First-principles data

* In4Ga2P5As in Pm: HSE06@PBE computed minimum vertical band gap 1.001 eV
* LaScBr4Cl2 in Pm, -1.5% strain applied along the [001] axis: HSEsol (remark: doubtful: the cell may not be fully relaxed) computed minimum vertical band gap 3.577 eV
* rutile GeO2, relaxed from the rutile structure: PW91 computed minimum vertical band gap 1.460 eV; vs experiment: band gap = 4.6 eV (rutile, single crystal, spectroscopic ellipsometry)
* ordered MoS1.25Se0.75 in Pm, under biaxial strain of +1.6% in the (001) plane, other dimensions fixed: PBE+D3(BJ) computed minimum vertical band gap 1.244 eV